Calculated properties

DFT (PBEsol) run on HfGeSi4O12 (C2), at 6 GPa finished: average volume per atom = 11.7 Å^3/atom
DFT (PBEsol) run on BiSbS3, sheet finished: ionisation energy = 5.90 eV
r2SCAN+D3(BJ) run on B2NP (P-6m2), at 1 GPa finished: relative volume change = -3.407 %
PW91 run on t-HfO2 finished: calculated E_g = 4.81 eV; vs measured: HfO2 (phase not stated): band gap 5.68 eV (approximate value)
DFT-LDA run on Pb2InVO6 (P4/mmm) finished: lattice parameter along the a axis = 3.976 Å, unit-cell parameter c = 7.868 Å, calculated density = 9.027 g/cc, mean nearest-neighbor separation = 2.078 Å
PBE+D3 run on rock-salt LaP (Fm-3m) finished: average volume per atom = 27.1 Å^3/atom; vs measured: volume 27.18 Å³/atom (diffraction)
SevenNet-l3i5 (machine-learned potential) run on Pt3Ni5Ge3Si5 (Pm), +1.5% biaxial strain in the (001) plane finished: energy difference ΔE with respect to the unstrained lattice = 2.947 meV/atom, average in-plane normal stress (+ tensile, − compressive) = 2.253 GPa
r2SCAN meta-GGA run on La2YAl3O9 (Cmmm) finished: electron band mass = 0.53 mₑ
DFT (PBEsol) run on InGa4AlP6 (R3), +1% biaxial strain parallel to (0001) finished: calculated E_g = 1.09 eV
DFT (PBEsol) run on α′-Ag3In finished: calculated density = 10.27 g/cc, mean nearest-neighbor separation = 2.926 Å, lattice parameter along the a axis = 4.138 Å, shortest Ag–X distance (X any atom) = 2.926 Å; vs measured: a = 4.144 Å (diffraction)
r2SCAN meta-GGA run on MgZrTiO5 (Amm2) finished: harmonic mean of the directional hole effective masses = 3.140 mₑ
DFT (PBE) run on zinc-blende CdTe, ε_[001] = +0.8%, uniaxial finished: energy difference ΔE with respect to the unstrained lattice = 0.145 meV/atom, uniaxial stress (tension positive) = 0.192 GPa